First-principles data

## Sn5Ge in F222, -1% biaxial strain in the (001) plane
PET-OMAD-S (machine-learned potential) results
V/N: 25.2 Å^3/atom

## alpha-BeCl2 in Ibam
r2SCAN+D3(BJ) results
V/N: 21.9 Å^3/atom
lab value: volume 22.58 Å³/atom (diffraction)

## trigonal Cd₄SeTe₃ in P3m1, (0001) in-plane biaxial strain of +1%
DFT-r2SCAN results
V/N: 34.0 Å^3/atom

## rhombohedral TaLaP₂Cl₂ in R3̄m, at a pressure of 6 GPa
DFT-PBEsol results
remark: doubtful: it relaxed to a cell whose proportions differ from the given one's by over 8%
V/N: 19.8 Å^3/atom

## hexagonal Al₅Mo in P6₃22
EAM (force field) results
V/N: 17.0 Å^3/atom
lab value: volume 15.43 Å³/atom (diffraction)

## In5AlN6 in Cm, +2.25% uniaxial strain along [100]
PET-OMAD-S (machine-learned potential) results
V/N: 14.7 Å^3/atom

## cubic mercury(II) telluride in F4̄3m
AM05 results
V/N: 35.3 Å^3/atom
lab value: volume 33.85 Å³/atom (diffraction)

## orthorhombic InSbSeTe₂ in Imm2, (001) in-plane biaxial strain of +1.2%
SevenNet-l3i5 (machine-learned potential) results
V/N: 30.6 Å^3/atom

## tetragonal SiGe in I4̄m2
PET-OMAD-S (machine-learned potential) results
V/N: 16.6 Å^3/atom

## perovskite cadmium metastannate, +1.5% [010] uniaxial strain
DFT-PBE results
V/N: 12.8 Å^3/atom

## tetragonal GaIn₅As₆ in P4̄m2, at a pressure of 0.5 GPa
SCAN results
V/N: 27.1 Å^3/atom

## monoclinic SnMoS₄ in P2/m
vdW-DF results
V/N: 23.4 Å^3/atom

## orthorhombic RuCS in Pmn2₁, (100) in-plane biaxial strain of -2.4%
DFT-PBE results
V/N: 11.5 Å^3/atom

## Fe2PtNi in Pmm2, -0.5% biaxial strain in the (010) plane
DFT (LDA) results
V/N: 11.7 Å^3/atom

## bcc elemental rubidium
SevenNet-0 (machine-learned potential) results
remark: doubtful: the result may have an error that comes from the set-up or the analysis
V/N: 103.6 Å^3/atom
lab value: volume 88.14 Å³/atom (77 K, diffraction)

## wurtzite indium monoantimonide in P6₃mc, +1.5% [11̄00] uniaxial strain
DFT-r2SCAN results
V/N: 35.5 Å^3/atom
lab value: unstrained InSb (F-43m): volume 33.85 Å³/atom (diffraction)

## tetragonal Ag₂K₂SeTe in P4mm, (001) in-plane biaxial strain of +2%
DFT-PBEsol results
V/N: 27.6 Å^3/atom

## tetragonal Sn₃ZnO₄ in P4mm
rev-vdW-DF2 results
V/N: 17.7 Å^3/atom

## Co3NiSi8 in R-3m, +1% uniaxial strain along [11-20]
GFN1-xTB (tight binding) results
V/N: 13.9 Å^3/atom

## orthorhombic tridymite (SiO2) in C2221, +0.75% biaxial strain in the (001) plane
Vashishta (force field) results
V/N: 14.6 Å^3/atom
lab value: unstrained SiO2 (C2221): volume 15.08 Å³/atom (diffraction)

## trigonal ZnCdO₂ in P3m1
DFT-PBE results
V/N: 14.6 Å^3/atom

## cubic SrTiO3 in Pm-3m
LAK results
V/N: 12.3 Å^3/atom
lab value: volume 11.91 Å³/atom (diffraction)

## hexagonal Ru₆Ge₂Si in P6̄, (0001) in-plane biaxial strain of +1%
PET-OMAD-S (machine-learned potential) results
V/N: 13.9 Å^3/atom

## Fe3PtNi3 in R3m, -1.2% biaxial strain in the (0001) plane
PET-OMat-S (machine-learned potential) results
V/N: 11.9 Å^3/atom

## orthorhombic MgSiAs₂ (magnesium silicon arsenide) in Pna2₁
DFT (LDA) results
V/N: 23.0 Å^3/atom

## monoclinic InGaN₂ in C2/m
DFT-PBEsol results
V/N: 11.3 Å^3/atom

## tetragonal NbP (niobium monophosphide) in I4₁md, (001) in-plane biaxial strain of -3%
optB88-vdW results
V/N: 15.7 Å^3/atom

## tetragonal LiInO in P4/mmm
PET-MAD-S 1.6 (machine-learned potential) results
V/N: 13.2 Å^3/atom

## monoclinic Ga₂PAs in Cm
GFN1-xTB (tight binding) results
V/N: 23.2 Å^3/atom

## monoclinic Ti₂W₂SeSTe₆ in Pm
rev-vdW-DF2 results
V/N: 24.8 Å^3/atom

## trigonal NiCo₂Fe₃ in P3̄m1, (0001) in-plane biaxial strain of +1.5%
PET-OMat-S (machine-learned potential) results
V/N: 11.7 Å^3/atom

## trigonal La₂O₂Se (lanthanum oxyselenide) in P3̄m1
DFT-PBEsol results
V/N: 20.1 Å^3/atom
lab value: volume 20.44 Å³/atom (diffraction)